Calculated properties

In experiments on La2MoO6 (I-42m), the volume is 14.85 Å³/atom (diffraction). lanthanum molybdenum oxide (La2MoO6) in I-42m, tetragonal was studied in PET-OMAD-S (machine-learned potential), where its volume equals 16.9 Å3/atom.

Within PET-OMat-S (machine-learned potential), barium lanthanum titanium oxide (Ba2LaTi3O9) in P-3m1, trigonal is found to have an arithmetic mean of the Voigt and Reuss shear moduli of 94.50 GPa, a polycrystalline Young's modulus (Hill) of 239.0 GPa, an elastic modulus C11 of 300.1 GPa, an elastic modulus C12 of 104.2 GPa, an elastic modulus C13 of 102.7 GPa and an elastic modulus C33 of 302.2 GPa.

AlInAsSb in R3m, rhombohedral (-3.6% biaxial (0001) strain at constant perpendicular cell length) was studied in PET-OMAD-S (machine-learned potential) (remark: without LO-TO splitting), where its highest phonon wavenumber at q = 0 (without LO–TO splitting) equals 367 cm-1.

Within DFT (r2SCAN), indium gallium arsenide (In4GaAs5) in Imm2, orthorhombic ([010]–[100] shear strain: +2.25%) is found to have a strain energy E_s of 0.913 meV atom⁻¹ and a τ of 0.472 GPa.

NbTaCN in P3m1, trigonal was studied in DFT (PBE), where its D(E) averaged from about 0.2 eV below to about 0.2 eV above E_F equals 0.622 states/eV per atom and its Fermi velocity averaged over the Fermi surface equals 3.235 10⁵ m/s.

tantalum niobium oxide (TaNbO5) in Pmm2, orthorhombic ([100]–[001] shear strain: +3.38%) was studied in DFT (PBEsol), where its calculated energy gap equals 1.92 eV.

Within r2SCAN+D3(BJ), MoWP2I2 in Pmc21, orthorhombic (P = 2 GPa) is found to have a unit-cell parameter a of 3.406 angstrom, a b of 12.31 angstrom, a unit-cell parameter c of 6.141 angstrom, a volumetric mass density of 7.684 g/cm^3, a mean distance to the closest neighbouring atom of 2.518 angstrom and a shortest center-to-vertex distance in the W coordination polyhedron of 2.416 angstrom.

lead zirconium selenide (PbZrSe3) in P63/mmc, hexagonal was studied in DFT (PBEsol), where its E_form equals -0.74 eV atom⁻¹.

Measurements on CaPb3 (Pm-3m) find a volume of 29.25 Å³/atom (diffraction). CaPb3 intermetallic in Pm-3m, cubic was studied in DFT (PBE), where its volume equals 30.6 Å3/atom.

LiMg7 in P-6m2 (+1% biaxial strain in the (0001) plane) was studied in DFT (PBEsol), where its calculated energy gap equals 0.00 eV.

In experiments on AuMnSb (F-43m), the ordered moment is 4.2 μB (for Mn). gold manganese antimonide (AuMnSb) in I-4m2, tetragonal was studied in DFT (r2SCAN), where its D(E) averaged from about 0.4 eV below to about 0.4 eV above E_F equals 0.140 states/eV per atom and its largest local magnetic moment (spin contribution) equals 4.360 μB.

Within MACE-MPA-0 (machine-learned potential), GaScN2 in P-4m2 is found to have an E_form of -1.00 eV atom⁻¹.